Calculated properties

At the DFT-HSE06 level, monoclinic NbO<sub>2</sub>Cl (niobium dioxide chloride) [P2<sub>1</sub>/m] shows a calculated E<sub>gap</sub> of 3.9 eV.
When MgAl2S4 (Pnma) is measured, the optical gap is 4.33 eV (at 13 K, by optical absorption, on a single crystal). According to r2SCAN+rVV10, MgAl2S4 [Fd-3m] has a calculated E<sub>gap</sub> of 3.0 eV.
At the r2SCAN+rVV10 level, rhombohedral Sr<sub>3</sub>NiRh [R3m] shows a calculated E<sub>gap</sub> of 0.0 eV.
According to DFT-r2SCAN, TaRh2B [Pnma] has a calculated E<sub>gap</sub> of 0.0 eV.
When ThIrSi3 (I4mm) is measured, the band gap is 0 eV (tI10, a metal, no gap). According to r2SCAN+rVV10, tetragonal ThIrSi<sub>3</sub> [I4mm] has a calculated E<sub>gap</sub> of 0.0 eV.
According to DFT-r2SCAN, tetragonal HoRuIrSi<sub>2</sub> [P4/nmm] (remark: 4f levels left out) has a calculated E<sub>gap</sub> of 0.0 eV.
According to DFT-HSE06, orthorhombic Sr<sub>3</sub>Sn<sub>4</sub>Se<sub>7</sub> [Imm2] has a calculated E<sub>gap</sub> of 1.1 eV.
Experiment gives SnO2 (Pbcn) a band gap of 3.74 eV (film, optical transmission). At the GW (G0W0@r2SCAN) level, α-PbO2-type SnO2 [Pbcn] (start: r²SCAN) shows a calculated E<sub>gap</sub> of 3.7 eV.
At the DFT-HSE06 level, trigonal Ac<sub>2</sub>TeS<sub>2</sub> [P-3m1] shows a calculated E<sub>gap</sub> of 3.1 eV.
At the DFT-HSE06 level, monoclinic LiSO<sub>3</sub>Cl (lithium chlorosulfonate) [C2/m] shows a calculated E<sub>gap</sub> of 6.4 eV.
Experiment gives Al0.5Ga1.5O3 (alloy, monoclinic beta, C2/m) a band gap of 5.15 eV (film, XPS energy loss onset). According to DFT-HSE06, Ga3AlO6 [Cm] has a calculated E<sub>gap</sub> of 4.6 eV.
At the DFT-r2SCAN level, K2NiF6 [Fm-3m] (no spin) shows a calculated E<sub>gap</sub> of 2.5 eV.
According to DFT-r2SCAN, triclinic Cs<sub>4</sub>GeO<sub>4</sub> [P-1] has a calculated E<sub>gap</sub> of 3.3 eV.
In experiments on La2S3 (phase not stated), the band gap is 2.77 eV. According to DFT-HSE06, α-lanthanum sulfide has a calculated E<sub>gap</sub> of 1.7 eV.
According to DFT-HSE06, tetragonal LiLuTe<sub>2</sub> [I4<sub>1</sub>/amd] has a calculated E<sub>gap</sub> of 1.6 eV.
In experiments on LaSeF (P4/nmm), the band gap is 2.2 eV. According to DFT-HSE06, PbFCl-type LaSeF [P4/nmm] has a calculated E<sub>gap</sub> of 2.0 eV.